{"formula": "Cu₃SeF₂", "sg": "Immm, #71", "xc": "r²SCAN", "formation energy [eV/atom]": -0.8}
{"formula": "τ-MnAl", "sg": "P4/mmm", "xc": "r²SCAN", "volume [Å³/atom]": 13}
{"formula": "ferroelectric LiNbO3", "sg": "R3c", "case": "+2% biaxial strain in the (0001) plane", "xc": "r²SCAN", "strain normal to the (0001) plane [%]": -1.066}
{"formula": "CaCo₃ZnAl", "sg": "P2/m, #10", "xc": "PET-OMat-S (machine-learned potential)", "shear modulus (Hill average) [GPa]": 53.22, "Young's modulus (Hill average) [GPa]": 134.1, "Poisson's ratio (Hill average)": 0.260, "longitudinal speed of sound in a polycrystal [km/s]": 5.420, "transverse speed of sound in a polycrystal [km/s]": 3.087, "elastic Debye temperature [K]": 411.2}
{"formula": "Zn₂SnTeSe₃", "sg": "Cm, #8", "xc": "HISS+SOC", "theoretical band gap [eV]": 1.3}
{"formula": "Al₃BP₃Sb", "sg": "P3m1, #156", "case": "at 2 GPa", "xc": "HSE", "remark": "without LO-TO splitting", "highest zone-center phonon frequency [cm-1]": 605}
{"formula": "kawazulite (Bi₂Te₂Se)", "case": "ε_[11̄00] = +3%, uniaxial", "xc": "PET-OMat-S+D3(BJ) (machine-learned potential)", "lowest optical phonon at the zone centre (negative if imaginary) [cm⁻¹]": 39.38}
{"formula": "In3AlSb4", "sg": "R3m", "xc": "optB88-vdW", "volume [Å³/atom]": 35}
{"formula": "Cs₂AsF₅", "sg": "I4mm, #107", "xc": "r²SCAN", "remark": "doubtful", "hole mass (harmonic mean over directions) [m_e]": 7.867}
{"formula": "SiGeN2", "sg": "Pmn21", "xc": "PET-OMat-S (machine-learned potential)", "bulk modulus [GPa]": 107}
{"formula": "In2Al2P3As", "sg": "R3m", "case": "+2% uniaxial strain along [0001], other dimensions held", "xc": "DD-RSH-CAM", "theoretical smallest direct gap [eV]": 1.535}
{"formula": "SrCo₂Al₃", "sg": "P6/mmm, #191", "xc": "GGA-PBEsol", "shear modulus (Hill average) [GPa]": 54.19, "Young's modulus (Hill average) [GPa]": 137.7, "elastic constant C11 [GPa]": 160.0, "elastic constant C12 [GPa]": 44.46, "elastic constant C13 [GPa]": 81.71, "elastic constant C33 [GPa]": 176.0}
{"formula": "MgZrZn2", "sg": "P4/mmm", "xc": "SOGGA", "remark": "without LO-TO splitting", "highest zone-center phonon frequency [cm-1]": 249}
{"formula": "AcKSe₂", "sg": "R3̄m, #166", "case": "-3% (0001) biaxial strain", "xc": "HSE", "theoretical band gap [eV]": 3.1}
{"formula": "Ag2ZnSiO4", "sg": "Pc", "expt.": "volume 12.98 Å³/atom (diffraction)", "xc": "HSE", "volume [Å³/atom]": 13}
{"formula": "CsK₂RbAu₂P₂", "sg": "Pm, #6", "case": "+1% (001) biaxial strain", "xc": "PET-MAD-S 1.6 (machine-learned potential)", "remark": "without LO-TO splitting", "highest zone-center phonon frequency [cm-1]": 294}